With PBE0, we obtain for rhombohedral FeCuC2O6 (R-3, #148) a largest spin moment on one atom of 4.055 μB.

With GGA-PBE, we obtain for monoclinic Mn4Co4Si3Sn (Pm, #6) a largest spin moment on one atom of 3.080 μB.

Calculations on orthorhombic FeCaOS (Cmc21, #36) with GGA-PBE yield a largest spin moment on one atom of 3.012 μB.

Experimentally, Ta2Mn4O9 (P-3c1) has an ordered moment of 4.8 μB (trigonal corundum-derived, for Mn, 1 K, powder neutron diffraction). With r²SCAN, we obtain for trigonal Ta2Mn4O9 (P-3c1, #165) a largest spin moment on one atom of 4.520 μB.